First-principles data

- α-SrSiO3 (space group C2/c), -1.5% biaxial strain in the (010) plane: HSE06 computed smallest direct gap 6.540 eV
- CdCl₆Na₂Sn (space group R3, rhombohedral): optB86b-vdW computed smallest direct gap 3.041 eV
- O₆RaSb₂ (space group P3̄1m, trigonal), biaxial ε_∥ = -1.5%, (0001) plane: SCAN0 computed smallest direct gap 6.062 eV
- RbHg2GaTe4 (space group I222): evGW@r2SCAN computed smallest direct gap 2.449 eV
- Mg2Sn5ZnO8 (space group P4mm): r2SCAN0 computed smallest direct gap 2.532 eV
- SnSi4C5 (space group Cm): HSE06@PBE computed smallest direct gap 2.230 eV
- Al₄BGaP₆ (space group Cm, monoclinic): PBEsol computed smallest direct gap 0.994 eV
- SeTe (space group P1, triclinic): rev-vdW-DF2 (remark: doubtful: it relaxed to a cell whose proportions differ from the given one's by over 8%) computed smallest direct gap 0.209 eV [experiment: Se0.5Te0.5 (alloy, P3121): optical gap 0.75 eV (approximate, nominal composition, optical absorption)]
- Na₂FeC₅N₆H₄O₃ (space group Pnnm, orthorhombic): DSH computed smallest direct gap 6.127 eV [experiment: optical gap 2.45 eV (single crystal, along a, 100 K, polarized absorption)]
- Br₆PtSr (space group R3̄m, rhombohedral): DD-RSH-CAM computed smallest direct gap 2.482 eV
- C4Cl3CoO4Sn (space group R3): DD-RSH-CAM computed smallest direct gap 7.029 eV
- Br₄OTe (space group I4/m, tetragonal): B3PW91 computed smallest direct gap 1.352 eV
- Mg₂Se₂TeZn (space group I4̄m2, tetragonal), sheared by +3.38% between the [100] and [001] axes: PBEsol computed smallest direct gap 1.576 eV
- C₁₀H₁₀Fe (space group P2₁/c, monoclinic), at 3 GPa: DD-r2SCANH computed smallest direct gap 6.697 eV
- GeInLaN₂O₂ (space group P3m1, trigonal), in the LaYGeN₂O₂ lattice: HSE06 computed smallest direct gap 2.028 eV
- Bi₄Lu₂O₉ (space group C2/m, monoclinic): PBEsol computed smallest direct gap 1.133 eV
- BaCoO₆SrV (space group F4̄3m, cubic): optB88-vdW computed smallest direct gap 0.164 eV
- C₅H₈F₄N₂O (space group C2/c, monoclinic): r²SCAN computed smallest direct gap 4.813 eV
- C8H8BrNS2 (space group P21): EV93 computed smallest direct gap 1.821 eV
- Bi₂S₄Sr (space group Cmcm, orthorhombic): HSE06+D3(BJ) computed smallest direct gap 1.582 eV
- AgCdGaTe2Se (space group Cc), -3% biaxial strain in the (100) plane: PBEsol (remark: doubtful: the gap is so narrow that the bands may be crossed or inverted) computed smallest direct gap 0.139 eV
- K2CaCl4 (space group I4/mmm): DD-PBE0 computed smallest direct gap 8.232 eV
- Cd₂Hg₂SSe₃ (space group Pm, monoclinic): r²SCAN computed smallest direct gap 0.202 eV
- O₆Si₂SrZn (space group R3̄, rhombohedral), in the SrZnC₂O₆ lattice: r2SCAN+D3(BJ)-ATM computed smallest direct gap 5.160 eV